First-principles data

Compound	Symmetry	experimental value	Functional	Remark	Result
monoclinic Gd<sub>2</sub>MnFeC<sub>4</sub>	No. 6	-	r2SCAN	the magnetic order is undecided	max. atomic moment 7.02 μ_B; saturation magnetization 1.12 T; magnitude of the spin polarization at the Fermi level 38 %; magnetic energy difference ΔE = E<sub>other</sub> − E<sub>FM</sub> (lowest-energy other order) -37 meV per magnetic atom
double perovskite WMnBa₂O₆	Fm-3m, no. 225	ordered moment = 4.5 μB (cubic double perovskite, for Mn, 2 K, neutron powder diffraction)	PBE	-	max. atomic moment 4.08 μ_B; saturation magnetization 0.00 T; magnetic energy difference ΔE = E<sub>other</sub> − E<sub>FM</sub> (lowest-energy other order) -26 meV per magnetic atom
rhombohedral Ti₄KCO₄	R3̄m, rhombohedral	-	r2SCAN	-	max. atomic moment 0.80 μ_B; saturation magnetization 0.00 T; magnitude of the spin polarization at the Fermi level 0.0 %; magnetic energy difference ΔE = E<sub>other</sub> − E<sub>FM</sub> (lowest-energy other order) -5 meV per magnetic atom
orthorhombic CrTiO<sub>4</sub>	No. 31	-	r2SCAN+U	the magnetic order is undecided	max. atomic moment 1.91 μ_B; saturation magnetization 0.39 T; magnitude of the spin polarization at the Fermi level 100 %; magnetic energy difference ΔE = E<sub>other</sub> − E<sub>FM</sub> (lowest-energy other order) 2 meV per magnetic atom